Calculated properties

hybrid DFT (HSE06) run on tetragonal Bi2SmO4Br (P4/mmm, no. 123) (remark: 4f levels left out) finished: calculated band gap = 2.11 eV
DFT (r2SCAN) run on tetragonal V2LuSi2C (P4/mmm, no. 123) finished: calculated band gap = 0.00 eV
DFT (r2SCAN) run on La2Cu2O5 (P4/mmm) finished: calculated band gap = 0.43 eV
DFT (PBE) run on orthorhombic SnTa4Te (Pmma, no. 51) finished: calculated band gap = 0.00 eV
DFT (r2SCAN) run on rhombohedral TaTl3S4 (R32, no. 155) finished: calculated band gap = 3.06 eV; vs lab value: TaTl3S4 (I-43m): band gap 2.7 eV (optical absorption edge)
r²SCAN+U+rVV10 run on Ca2FeSeCl4 (P-1) finished: calculated band gap = 1.94 eV
r²SCAN+U run on monoclinic CaB2O4 (C2/c, no. 15), no spin finished: calculated band gap = 6.74 eV
r²SCAN+rVV10 run on hexagonal SnRbSb (P63mc, no. 186) finished: calculated band gap = 0.51 eV